First-principles data

[r2SCAN meta-GGA] Pd₅Cu₂Sb in I4/mmm: ΔEf = -0.3 eV/atom
[SCAN+rVV10] calcium subnitride (Ca₂N) in R-3m, carbon dopant on a nitrogen site, 1/16 substitution (remark: doubtful: it includes the strain energy of another functional's geometry): ΔE_sub = 3.7 eV
[PET-OMat-S+D3(BJ) (machine-learned potential)] silver(I) tricyanomethanide (AgC₄N₃) in Ima2, two-dimensional structure, thickness of 2 layers: cleaving energy = 0.2 J m⁻²
[DFT (PBEsol)] gadolinium sesquioxide (Gd₂O₃) in C2/m: largest local magnetic moment (spin contribution) = 6.778 Bohr magnetons
[r2SCAN meta-GGA] HfPtNiZn in I-4m2, scandium dopant on a hafnium site, 1/8 substitution: D(E) averaged from about 0.4 eV below to about 0.4 eV above EF = 0.389 states/eV per atom
[HSE06 hybrid DFT] Zr₈NO₂ in P-3m1 (remark: doubtful: it includes the strain energy of another functional's geometry): ΔEf = -1.3 eV/atom
[HSE12s] Cr₄SnS₈(001) in F-43m, slab thickness = 10.0 Å: electron affinity (EA) = 5.4 eV
[DFT (PBEsol)] Ta₂Ge in I4/mcm: D(E) averaged from about 0.4 eV below to about 0.4 eV above EF = 0.598 states/eV per atom
[HSE06 hybrid DFT] CaCuAs in P-62m, (10-10) surface, 17.5 Å film: calculated direct band gap = 0.307 eV
[DFT (PBEsol)] Cu2CoSiO5 in C2/m: D(E) averaged from about 0.4 eV below to about 0.4 eV above EF = 0.576 states/eV per atom, spin polarisation in the vicinity of the Fermi level = -32.83 %, largest local magnetic moment (spin contribution) = 2.498 Bohr magnetons
[SevenNet-0 (machine-learned potential)] Mg₂Pt₆B in P4/mmm, neutral oxygen interstitial, relative to the pure elements, supercell of 36 atoms: defect formation energy = -0.8 eV
[r2SCAN meta-GGA] Ca4GeTe3Se2 in P1: mean atomic volume = 30 Å3/atom
[r2SCAN meta-GGA] Ga4PSb3 in R3m, Mg substituting for Ga (site 1 of 4), 1 in 16: D(E) averaged from about 0.4 eV below to about 0.4 eV above EF = 0.127 states/eV per atom
[r2SCAN+D3(BJ)] beta-tellurium(I) iodide: mean atomic volume = 39 Å3/atom [experiment: volume 37.97 Å³/atom (diffraction)]
[SevenNet-0 (machine-learned potential)] Pb₃SnTeSSe₂ in C2/m: Voigt–Reuss–Hill shear modulus = 17.68 GPa, Young's modulus E in the Hill approximation = 46.16 GPa, maximum zone-centre vibrational frequency of the computational cell = 177.1 cm⁻¹, ν (Hill average) = 0.306, polycrystalline longitudinal sound velocity = 2.938 km s⁻¹, S-wave velocity of the polycrystalline material = 1.555 km s⁻¹
[HSE06+D3(BJ)] ordered GaSe₀.₂₅S₀.₇₅ in Cm: calculated band gap = 2.0 eV
[r2SCAN+D3(BJ)] rhombohedral BiAlO₃ in R3c, platinum dopant on an aluminum site, 1/8 substitution: cell spin magnetic moment = 1 Bohr magnetons, largest local magnetic moment (spin contribution) = 0.610 Bohr magnetons
[MEAM (force field)] Ti₇Co₆ in R-3m: lowest zone-centre optic mode frequency (negative when imaginary) = 97.15 cm⁻¹
[HSE06 hybrid DFT] Ba₅TaNb₃O₁₅ in P3m1: calculated band gap = 4.3 eV
[HSE06 hybrid DFT] Cu₂CdGeSe₂Te₂ in P1: lattice parameter a = 5.988 Å, b = 6.003 Å, cell length c = 7.131 Å, mass density = 5.783 g/cm³, mean NN distance = 2.496 Å, avg. distance from Cu to its 4 NNs = 2.518 Å
[PET-MAD-S 1.6 (machine-learned potential)] ordered Mg₀.₂₅Hg₀.₅Zn₀.₂₅S in P3m1: K0 = 59 GPa
[HSE06 hybrid DFT] Ge4Sb4S5Te5 in P1, Cl substituting for S (site 4 of 5), 1 in 10 (remark: doubtful: it includes the strain energy of another functional's geometry): ΔE_sub = -0.2 eV
[vdW-DF] TiPtSe₃Te in P3m1: D(E) averaged from about 0.4 eV below to about 0.4 eV above EF = 0.455 states/eV per atom
[HSE06 hybrid DFT] La₂Y₂Sc₂O₉ in Cm, titanium dopant on an yttrium site (5-fold site), 1/4 substitution: calculated largest energy gap near the Fermi level = 3.593 eV, calculated occupied-unoccupied gap = 1.197 eV, cell spin magnetic moment = 1 Bohr magnetons, largest local magnetic moment (spin contribution) = 0.070 Bohr magnetons
[HSE06 hybrid DFT] Li2PtO3 in C2/m, (010) surface, 9.0 Å film: VBM depth below vacuum = 6.0 eV
[r2SCAN meta-GGA] ZnSeF(100) in C2, slab thickness = 17.0 Å: γ_surf = 0.4 J m⁻²
[r2SCAN meta-GGA] ScAg₃Zn₂ in P6₃/mmc, zirconium dopant on a scandium site, 1/6 substitution: D(E) averaged from about 0.4 eV below to about 0.4 eV above EF = 0.494 states/eV per atom
[HSEsol] Ag3NO3Se in R3c, Bi substituting for Ag, 1 in 12: calculated largest energy gap near the Fermi level = 1.167 eV, calculated occupied-unoccupied gap = 0.777 eV
[r2SCAN meta-GGA] ordered Mg₀.₈Zn₀.₂Ag(110) in P4/mmm, slab thickness = 9.2 Å: work function = 4.1 eV
[r2SCAN meta-GGA] delafossite CuCoO₂: mean atomic volume = 10 Å3/atom [experiment: volume 10.05 Å³/atom (diffraction)]
[DFT-LDA] ScPd₄As₂(001) in P4₂/mnm, slab thickness = 8.0 Å: calculated band gap = 0.0 eV
[PET-OMat-S (machine-learned potential)] Sc₄TiIn₅ in P4/mmm: stiffness matrix element C44 = 56.38 GPa, ν (Hill average) = 0.277, polycrystalline longitudinal sound velocity = 4.362 km s⁻¹, S-wave velocity of the polycrystalline material = 2.424 km s⁻¹, elastic Debye temperature θD = 287.5 K